Calculated properties

When Mn2FeCo (Immm) (+0.8% biaxial strain in the (001) plane) is calculated with PBEsol, the volume per atom is 10.8 Å³ per atom.
We ran PET-MAD-S 1.6 (machine-learned potential) on CdSn₅Se₆ (Cmm2, orthorhombic) and found that its volume per atom is 28.0 Å³ per atom.
When HfSiC2 (P3m1) (P3m1 order with 25% unlike pairs) is calculated with MACE-MPA-0 (machine-learned potential), the volume per atom is 13.3 Å³ per atom.
We ran PBE on tantalum heminitride (P-3m1, trigonal) and found that its volume per atom is 13.6 Å³ per atom.
When Cd₃ZnS₄ (P-43m, cubic) (+1% biaxial strain in the (001) plane) is calculated with PBEsol, the volume per atom is 23.3 Å³ per atom.
We ran PET-MAD-S 1.6 (machine-learned potential) on Ba₃Zr₃In₂N₂ (P-4m2, tetragonal) and found that its volume per atom is 25.0 Å³ per atom.
When Ge2Si3 (C2/m) (+1.2% biaxial strain in the (001) plane) is calculated with PET-OMAD-S (machine-learned potential), the volume per atom is 21.3 Å³ per atom.
We ran PET-OMat-S (machine-learned potential) on Cd₄S₃Te (Amm2, orthorhombic) and found that its volume per atom is 28.6 Å³ per atom.
We ran SevenNet-l3i5 (machine-learned potential) on Mg₂AlGa₃O₈ (R-3m, rhombohedral) and found that its volume per atom is 10.5 Å³ per atom.
When zinc telluride (P6₄22, hexagonal) is calculated with LDA, the volume per atom is 24.7 Å³ per atom. Experimentally, ZnTe (F-43m) has a volume of 28.22 Å³/atom (diffraction).
We ran AM05 on GaAlAs2 (P3m1) and found that its volume per atom is 22.9 Å³ per atom.
We ran GFN1-xTB (tight binding) on CSi₂ (C2/m, monoclinic) (-2.4% biaxial strain in the (100) plane) and found that its volume per atom is 14.0 Å³ per atom.
When Fe₃N₄ (Fd-3m, cubic) is calculated with PBEsol, the volume per atom is 8.6 Å³ per atom.
When rutile germanium oxide (at 6 GPa) is calculated with PBEsol, the volume per atom is 9.2 Å³ per atom. As measured, GeO2 (P42/mnm) at ambient pressure has a volume of 9.20 Å³/atom (diffraction).
We ran MACE-MPA-0+D3(BJ) (machine-learned potential) on W4S3Se5 (Pm) and found that its volume per atom is 19.8 Å³ per atom.
When Cr₆Ru₄Ni₂B (Fd-3m, cubic) is calculated with PBE, the volume per atom is 12.3 Å³ per atom.